First-principles data

monoclinic Ga2Al2N3P (Cm), +3.6% strain applied along the [010] axis by PBE => cell length a 12.23 Å, cell parameter along the b axis 3.477 Å, c 5.732 Å, mass per unit volume 4.050 g/cm3, average distance from each atom to its closest neighbor 1.996 Å, minimum first-shell coordination distance d_min of Ga 2.011 Å
orthorhombic Au2PbP2 (Cmcm) by PBEsol => cell length a 3.244 Å, cell parameter along the b axis 11.37 Å, c 11.19 Å, mass per unit volume 10.67 g/cm3, average distance from each atom to its closest neighbor 2.389 Å; vs measured: a = 3.236, b = 11.371, c = 11.218 Å (diffraction, on the paper's own axes)
monoclinic Ho2Cr12As7 (Pm) by PBE => cell length a 9.776 Å, cell parameter along the b axis 3.817 Å, c 9.811 Å, conventional unit-cell parameter β 119.5 °
monoclinic TaNb2N3 (C2/m), external pressure of 2.5 GPa by PBE => cell length a 5.437 Å, cell parameter along the b axis 9.286 Å, c 5.394 Å, mass per unit volume 10.54 g/cm3, average distance from each atom to its closest neighbor 2.178 Å, minimum first-shell coordination distance d_min of N 2.157 Å
orthorhombic HfZr3O8 (Amm2), +0.75% strain applied along the [010] axis by PBE => cell length a 3.600 Å, cell parameter along the b axis 7.286 Å, c 10.54 Å, mass per unit volume 6.970 g/cm3, average distance from each atom to its closest neighbor 2.076 Å, minimum first-shell coordination distance d_min of Hf 2.067 Å
monoclinic Ta4Ti3C7 (Cm), biaxially strained by -3% in the (001) plane by PBEsol => cell length a 13.11 Å, cell parameter along the b axis 3.014 Å, c 7.698 Å, mass per unit volume 11.15 g/cm3, average distance from each atom to its closest neighbor 2.114 Å, minimum first-shell coordination distance d_min of C 2.080 Å
Ni3Fe (R-3m), +1% biaxial strain in the (0001) plane by PBEsol => cell length a 2.485 Å, c 24.05 Å, mass per unit volume 8.980 g/cm3, average distance from each atom to its closest neighbor 2.464 Å, minimum first-shell coordination distance d_min of Fe 2.463 Å, d_max from Fe to its first coordination shell 2.485 Å
WMo (Cmmm) by PBE => cell length a 3.167 Å, cell parameter along the b axis 4.488 Å, c 4.488 Å, mass per unit volume 14.57 g/cm3, average distance from each atom to its closest neighbor 2.746 Å
cubic Al3GaSb4 (P-43m), external pressure of 6 GPa by PBE => cell length a 6.026 Å, mass per unit volume 4.840 g/cm3, average distance from each atom to its closest neighbor 2.608 Å, minimum first-shell coordination distance d_min of Sb 2.606 Å, d_max from Sb to its first coordination shell 2.610 Å, ΔV/V0 -9.421 %
hexagonal NaLiTe2 (P6_3/mmc), external pressure of 1.5 GPa by PBEsol => cell length a 4.638 Å, c 11.49 Å, mass per unit volume 4.425 g/cm3, average distance from each atom to its closest neighbor 2.911 Å, average distance from the Na site to its 6 nearest neighbors 3.060 Å
tetragonal CdZn4Se5 (I-4m2) by LDA => cell length a 3.997 Å, c 28.48 Å, mass per unit volume 5.613 g/cm3, average distance from each atom to its closest neighbor 2.438 Å
monoclinic SnGeGaSb3Te8 (Pm), +2.4% strain applied along the [010] axis by PBE+D3(BJ) => cell length a 7.171 Å, cell parameter along the b axis 4.261 Å, c 13.60 Å, mass per unit volume 6.710 g/cm3, average distance from each atom to its closest neighbor 2.921 Å, minimum first-shell coordination distance d_min of Sn 2.999 Å
tetragonal GaAlP2 (P-4m2), biaxially strained by +1.2% in the (110) plane by PBEsol => cell length a 3.860 Å, c 5.515 Å, mass per unit volume 3.207 g/cm3, average distance from each atom to its closest neighbor 2.371 Å, minimum first-shell coordination distance d_min of Al 2.373 Å, d_max from Al to its first coordination shell 2.373 Å
hexagonal ThCu2 (P6/mmm) by PBEsol => cell length a 4.347 Å, c 3.407 Å, mass per unit volume 10.70 g/cm3, average distance from each atom to its closest neighbor 2.684 Å; vs measured: a = 4.387, c = 3.472 Å (diffraction)
YFe2 (P63/mmc), +1.5% biaxial strain in the (0001) plane by PBEsol => cell length a 5.136 Å, c 8.119 Å, mass per unit volume 7.184 g/cm3, average distance from each atom to its closest neighbor 2.645 Å, minimum first-shell coordination distance d_min of Y 2.938 Å, d_max from Y to its first coordination shell 3.124 Å
trigonal GaAlNP (P3m1), -3% strain applied along the [11-20] axis by PBEsol => cell length a 3.509 Å, c 5.839 Å, mass per unit volume 3.865 g/cm3, average distance from each atom to its closest neighbor 2.023 Å, minimum first-shell coordination distance d_min of Ga 2.063 Å, d_max from Ga to its first coordination shell 2.335 Å
trigonal CdZn3S4 (P3m1), -1.2% strain applied along the [1-100] axis by PBEsol => cell length a 3.825 Å, c 12.77 Å, mass per unit volume 4.445 g/cm3, average distance from each atom to its closest neighbor 2.336 Å, minimum first-shell coordination distance d_min of S 2.306 Å, d_max from S to its first coordination shell 2.502 Å
orthorhombic Ca2BiTaO6 (Pmm2) by r2SCAN+rVV10 => cell length a 3.866 Å, cell parameter along the b axis 7.725 Å, c 5.384 Å, mass per unit volume 5.846 g/cm3, average distance from each atom to its closest neighbor 2.046 Å
orthorhombic MoFeB (Fmmm), biaxially strained by +1% in the (001) plane by PBE => cell length a 4.587 Å, cell parameter along the b axis 7.565 Å, c 7.600 Å, mass per unit volume 8.191 g/cm3, average distance from each atom to its closest neighbor 2.288 Å, minimum first-shell coordination distance d_min of Fe 2.279 Å
orthorhombic H (hydrogen) (Cmmm) by rev-vdW-DF2 (remark: doubtful) => cell length a 3.415 Å, cell parameter along the b axis 5.295 Å, c 3.110 Å
orthorhombic TiMo2Co2Si3 (Cmcm), external pressure of 4 GPa by PBE => cell length a 3.492 Å, cell parameter along the b axis 9.890 Å, c 12.10 Å, mass per unit volume 7.028 g/cm3, average distance from each atom to its closest neighbor 2.335 Å, minimum first-shell coordination distance d_min of Mo 2.542 Å
orthorhombic TiZr2O6 (Immm), external pressure of 6 GPa by PBE => cell length a 3.548 Å, cell parameter along the b axis 4.988 Å, c 10.52 Å, mass per unit volume 5.824 g/cm3, average distance from each atom to its closest neighbor 2.120 Å, minimum first-shell coordination distance d_min of Zr 2.166 Å
tetragonal La4Ni3O10 (La-4310) (I4/mmm) by PBEsol => cell length a 3.800 Å, c 27.44 Å, mass per unit volume 7.477 g/cm3, average distance from each atom to its closest neighbor 2.064 Å; vs measured: a = 3.843, c = 27.942 Å (single crystal, 301.15 K, single-crystal X-ray diffraction); La4Ni3O10 (Fmmm): density 7.16 g/cm³ (powder, 298 K, from literature cell parameters, X-ray density)
MgHg4Te5 (I-4m2) by PBEsol => cell length a 4.612 Å, c 32.30 Å, mass per unit volume 7.078 g/cm3, average distance from each atom to its closest neighbor 2.811 Å, minimum first-shell coordination distance d_min of Mg 2.789 Å, d_max from Mg to its first coordination shell 2.789 Å
wurtzite gallium monoarsenide, biaxially strained by +1.5% in the (0001) plane by PBEsol => cell length a 4.070 Å, c 6.570 Å, mass per unit volume 5.096 g/cm3, average distance from each atom to its closest neighbor 2.476 Å, minimum first-shell coordination distance d_min of Ga 2.476 Å, d_max from Ga to its first coordination shell 2.485 Å; vs measured: unstrained GaAs (P63mc): a = 3.989, c = 6.564 Å (powder); unstrained GaAs (zincblende, F-43m): density 5.32 g/cm³ (300 K)
tetragonal CaMnSe3 (I4/m) by PBE (remark: not the ground state) => cell length a 6.316 Å, c 11.23 Å, mass per unit volume 4.920 g/cm3
WMo2S6 (Cm), +0.75% uniaxial strain along [010] by PBE+D3(BJ) => cell length a 15.06 Å, cell parameter along the b axis 3.178 Å, c 7.003 Å, mass per unit volume 6.054 g/cm3, average distance from each atom to its closest neighbor 2.399 Å, minimum first-shell coordination distance d_min of W 2.397 Å
SrPbTiSnO6 (I-4m2) by PBE => cell length a 5.710 Å, c 8.074 Å, mass per unit volume 7.032 g/cm3, average distance from each atom to its closest neighbor 2.157 Å
rhombohedral PbSnSb2 (R3m), external pressure of 1 GPa by PBE+D3(BJ) => cell length a 4.377 Å, c 27.92 Å, mass per unit volume 6.124 g/cm3, average distance from each atom to its closest neighbor 2.845 Å, minimum first-shell coordination distance d_min of Pb 2.948 Å, d_max from Pb to its first coordination shell 2.948 Å
rock-salt PbSe (Fm-3m) by PBEsol => cell length a 6.094 Å, mass per unit volume 8.398 g/cm3, average distance from each atom to its closest neighbor 3.047 Å; vs measured: a = 6.117 Å (NaCl type, 300 K), density 8.2 g/cm³ (clausthalite)
tetragonal HfTi2Si2 (I4/mmm), biaxially strained by +1.2% in the (110) plane by PBE => cell length a 3.799 Å, c 11.64 Å, mass per unit volume 6.533 g/cm3, average distance from each atom to its closest neighbor 2.539 Å, minimum first-shell coordination distance d_min of Ti 2.586 Å, d_max from Ti to its first coordination shell 2.714 Å
monoclinic TaMo3S5Se3 (Pm), -1.5% strain applied along the [001] axis by PBE+D3(BJ) => cell length a 5.610 Å, cell parameter along the b axis 3.239 Å, c 12.06 Å, mass per unit volume 6.562 g/cm3, average distance from each atom to its closest neighbor 2.439 Å, minimum first-shell coordination distance d_min of S 2.405 Å